First-principles data

| Crystal | Space group | Case | Theory | V/N [Å³/atom] | experimental value |
|---|---|---|---|---|---|
| monoclinic HfO2 | P21/c | +1% uniaxial strain along [001] | OFR2 | 11 | unstrained HfO2 (P21/c): volume = 11.53 Å³/atom (diffraction) |
| V8NiPd2Pt | C2/m | - | vdW-DF2 | 15 | - |
| In2Ga3As2Sb3 | R3m | - | r2SCAN+rVV10 | 28 | - |
| ordered BeZn1.5Cd0.5Te3 | #1 | - | hybrid DFT (HSE06) | 27 | - |
| CaScSe2 (calcium scandium selenide) | #123 | - | DFT (LDA) | 21 | - |
| ordered Mg0.5Cd0.5Se0.5Te0.5 | #160 | - | DFT (PBEsol) | 30 | - |
| ordered ScSe0.5Te0.5 | #12 | - | r2SCAN+D3(BJ) | 22 | - |
| PdSi2 (palladium silicide) | #225 | - | PET-OMat-S (machine-learned potential) | 16 | - |
| Ga2BP3 | Cmc21 | +1.5% uniaxial strain along [010] | PET-OMAD-S (machine-learned potential) | 17 | - |
| SrCd2As2 (strontium cadmium arsenide) | #166 | - | DFT (PBEsol) | 26 | - |
| intermetallic Pt2CuAl | #139 | - | PET-MAD-S 1.6 (machine-learned potential) | 14 | - |
| PtSeSO8 | Cm | -0.8% biaxial strain in the (010) plane | rev-vdW-DF2 | 14 | - |
| intermetallic InPb | #123 | - | DFT (r2SCAN) | 29 | - |
| Ti2CuSn | P4/mmm | - | HSE12s | 17 | - |
| SrSnO3 (strontium tin oxide) | #167 | - | rigid-ion Morse (force field) | 13 | SrSnO3 (Pnma): volume = 13.13 Å³/atom (diffraction) |
| Ti2N | P63/mmc | - | TM | 12 | Ti2N (I41/amd): volume = 12.58 Å³/atom (diffraction) |